DFT results

DFT (PBEsol) predicts that VLiKF6 (space group #216) has a theoretical bandgap of 0.00 eV.
DFT (PBEsol) predicts that a 2D form of platinum diselenide (PtSe2) (+1% in-plane uniaxial strain perpendicular to the shortest lattice vector, other dimensions fixed) (remark: doubtful) has an electron effective mass m* of 0.28 mₑ.
MACE-MPA-0 (machine-learned potential) predicts that ordered PbHf0.5Ti0.5O3 (space group #87) (remark: without LO-TO splitting) has a maximum zone-center phonon frequency (no LO-TO splitting) of 763 cm^-1.
PET-OMAD-S (machine-learned potential) gives ZnSnTe2 (space group #140) a volume per atom of 25.7 Å³ per atom.
PBE0@PBE gives 3R-MoSSe (space group #160) a theoretical bandgap of 1.78 eV. Measurements on MoSSe (Janus 1H monolayer, P3m1) find an optical gap of 1.75 eV (monolayer, 77 K, photoluminescence).
r2SCAN meta-GGA predicts that Zn3CaO4 (space group #38) (biaxially strained by -2% in the (010) plane) has a unit cell dimension a of 3.314 Å, a unit cell dimension b of 8.030 Å, a lattice constant c of 8.091 Å, a mass per unit volume of 4.630 g/cm^3, a mean nearest-neighbour distance of 1.970 Å and a minimum first-shell distance around O of 1.935 Å.
DFT (PBEsol) gives Re2Si (space group #139) a mass per unit volume of 16.50 g/cm^3, a mean nearest-neighbour distance of 2.551 Å, a unit cell dimension a of 2.912 Å, a lattice constant c of 9.509 Å and a ⟨dNN⟩ (Si site, 14-fold coordination) of 2.754 Å.
PET-OMAD-S (machine-learned potential) predicts that ordered In0.5Ga0.5As0.5Sb0.5 (space group #25) (uniaxial [100] strain of +2.4%) has an E_strained − E_unstrained of 3.354 meV per atom and a stress along the uniaxial loading direction (positive for tension) of 1.521 GPa.
SevenNet-0 (machine-learned potential) gives L10-ordered iron platinum a volume per atom of 14.1 Å³ per atom. Experiment gives it a volume of 13.70 Å³/atom (diffraction).
PET-OMat-S (machine-learned potential) predicts that Fe7CuC2 (space group #123) (remark: without LO-TO splitting) has a maximum zone-center phonon frequency (no LO-TO splitting) of 694 cm^-1.
DFT (PBEsol) gives Al3GaSe4 (space group I422) (at 3 GPa) a unit cell dimension a of 7.398 Å, a lattice constant c of 6.016 Å, a mass per unit volume of 4.706 g/cm^3, a mean nearest-neighbour distance of 2.549 Å and a ⟨dNN⟩ (Se site, 2-fold coordination) of 2.396 Å.
PBE+SOC predicts that AlCd2 (space group I4/mmm) (on the lattice of AlAu2) (remark: doubtful) has a ⟨vF⟩ of 12.45 10⁵ m/s.
r2SCAN meta-GGA predicts that NiFe2 (space group #164) has a density of states N(E) averaged over approximately EF ± 0.2 eV of 0.916 states/eV per atom, a ⟨vF⟩ of 3.224 10⁵ m/s, a spin polarisation in the vicinity of the Fermi level of -71.02 % and a largest on-site spin moment of 2.859 μ_B.
r2SCAN meta-GGA gives LaGe3 (space group Pm-3m) (remark: doubtful) a ⟨vF⟩ of 6.220 10⁵ m/s.
r2SCAN meta-GGA gives olivine magnesium orthosilicate (under 7.5 GPa pressure) an electron effective mass m* of 0.44 mₑ.
EAM (force field) predicts that Al2Ni (space group #225) has a volume per atom of 17.0 Å³ per atom.
MACE-MPA-0 (machine-learned potential) predicts that Mn3S4 (space group #227) has a volume per atom of 17.0 Å³ per atom.
SevenNet-l3i5 (machine-learned potential) predicts that Ti2LaSbO6 (space group #8) (under 16 GPa pressure) (remark: doubtful) has a volume per atom of 11.4 Å³ per atom.
DFT (PBEsol) predicts that TiMoSi4 (space group Amm2) (-2.4% biaxial strain in the (100) plane) has a distance from Mo to its farthest first-shell neighbor of 2.771 Å and an out-of-plane strain ε⊥ for the (100) orientation of 4.105 %.
DFT (PBEsol) predicts that ordered Sc0.25Al0.75N (space group #215) has a volume per atom of 11.4 Å³ per atom.
DFT (PBE) predicts that a 2D form of ordered Zr0.5Ti0.5SnS4 has an EA of 6.30 eV.
PET-OMAD-S (machine-learned potential) gives pyrite-type ruthenium diselenide (remark: doubtful: it includes the strain energy of another functional's geometry) a formation energy per atom of -0.49 eV per atom. In experiments on RuSe2 (Pa-3), the formation enthalpy is -161.5 kJ/mol (pyrite type, 298 K).
DFT (PBE) gives 4H-zinc sulfide (space group #186) ((0001) plane strained biaxially by +1.5%, remaining dimensions unchanged) a reciprocal of the direction-averaged inverse hole effective mass of 0.406 mₑ, an E_strained − E_unstrained of 4.563 meV per atom and an average in-plane stress (tensile positive) of 2.384 GPa. Measurements on unstrained ZnS (phase not stated) find a hole mass of 0.58 m_e.
DFT (PBEsol) predicts that CoPdOSe (space group #160) has a K0 of 143 GPa.